Sc4ZrAg (P4/mmm)
functional: DFT-PBEsol
elastic tensor component C$_{33}$: 99.69 GPa
elastic tensor component C$_{44}$: 49.47 GPa
Poisson's ratio (Voigt–Reuss–Hill average): 0.291
speed of sound (longitudinal, polycrystalline): 4.878 km s⁻¹
polycrystalline transverse sound velocity: 2.649 km s⁻¹
θ$_D$ from the mean sound velocity: 314.1 K

Pb$_2$S$_3$Se$_3$Sn$_4$ (P$\bar{3}$m1)
functional: DFT (LDA)
remark: doubtful: it includes the strain energy of another functional's geometry
formation energy from the elements: -0.56 eV/atom

HS$_2$Ta (R3m), neutral vacancy on the Ta sublattice (V$_{Ta}$), 28-atom supercell
functional: MS-B86bl
theoretical largest energy gap near the Fermi level: 1.905 eV
theoretical E$_{gap}$ (HOMO-LUMO): 0.000 eV

Al (I4/mmm), (110) surface, 16.0 Å film
functional: DFT-PBEsol
remark: doubtful
density of states N(E) averaged over approximately E$_F$ ± 0.2 eV: 0.416 states/eV per atom

Fe$_6$Ga$_6$Y (Immm)
functional: MS0
density of states N(E) averaged over approximately E$_F$ ± 0.4 eV: 0.368 states/eV per atom
near-E$_F$ spin polarization: -12.40 %
highest spin moment of any atom: 1.967 μB
experiment: Fe6Ga6Y (alloy, I4/mmm): ordered moment = 1.68 μB (for Fe, 15 K, neutron powder diffraction)

RbSbTe2 (R3m), (11-20) surface, 6.7 Å film
functional: DFT-PBEsol
mean distance to the closest neighbouring atom: 2.969 Å
height difference between the highest and lowest nuclei in the film: 5.356 Å
shortest interatomic contact: 2.713 Å

Ir$_2$Rh$_7$ (P$\bar{3}$1m), (11$\bar{2}$0) surface plane, 4.6 Å thick film
functional: DFT-HSE06
theoretical VBM–CBM gap: 0.00 eV

In (P63/m), (10-10) surface, 10.1 Å film
functional: DFT-HSE06
remark: doubtful: it includes the strain energy of another functional's geometry
γ$_{surf}$: 0.29 J m-2
experiment: In (I4/mmm): mean surface energy = 0.63 J/m² (generally measured just below the melting point)

Al$_2$Ga$_3$InN$_6$ (P2), neutral vacancy on the Ga sublattice (V$_{Ga}$) (site 2 of 2), 24-atom supercell
functional: DFT-HSE06
theoretical largest energy gap near the Fermi level: 0.431 eV
theoretical E$_{gap}$ (HOMO-LUMO): 0.000 eV
total spin magnetic moment of the cell: 3 μB
highest spin moment of any atom: 0.533 μB

Ca$_6$GaZn$_5$ (Cmmm)
functional: DFT-PBEsol
density of states N(E) averaged over approximately E$_F$ ± 0.4 eV: 0.615 states/eV per atom

CaZrP (P4/nmm), (100) surface, 6.2 Å film
functional: r2SCAN+SOC
density of states N(E) averaged over approximately E$_F$ ± 0.2 eV: 0.843 states/eV per atom

CdHg$_2$S$_5$Zn$_2$ (R3m), (11$\bar{2}$0) surface plane, 4.0 Å thick film
functional: DFT-PBEsol
EA: 3.92 eV

Cd$_5$S$_8$Zn$_3$ (Pm)
functional: PBE0
theoretical VBM–CBM gap: 3.12 eV

rock-salt PbSe (Fm-3m), Ca substituting for Pb, 1 in 16
functional: GW (G₀W₀@r2SCAN)
theoretical largest energy gap near the Fermi level: 0.754 eV
theoretical E$_{gap}$ (HOMO-LUMO): 0.754 eV
experiment: undoped PbSe (Fm-3m): band gap = 0.27 eV (approximate)

SrSbS2I (P21/m), (010) surface, 7.9 Å film
functional: DFT-HSE06
theoretical direct band gap: 2.658 eV

Lu$_3$S$_8$Sm (P1)
functional: DFT-PBEsol
density of states N(E) averaged over approximately E$_F$ ± 0.4 eV: 0.632 states/eV per atom
near-E$_F$ spin polarization: 86.14 %
highest spin moment of any atom: 5.221 μB
ΔH$_{mix}$ relative to LuS$_2$ (P21/c) and SmS$_2$ (P21/c): 4.271 meV atom⁻¹